1. Ag [R3̄m, No. 166]: MACE-MPA-0 (machine-learned potential) volume 18.0 Å³/atom; vs lab value: Ag (Fm-3m): volume = 17.06 Å³/atom (diffraction)
2. AlInGa₂O₆ [Cm, No. 8]: PBEsol volume 11.2 Å³/atom
3. bcc Fe: PBE volume 11.4 Å³/atom; vs lab value: volume = 11.73 Å³/atom (diffraction)
4. 211 MAX phase AlNb₂C: r2SCAN volume 14.5 Å³/atom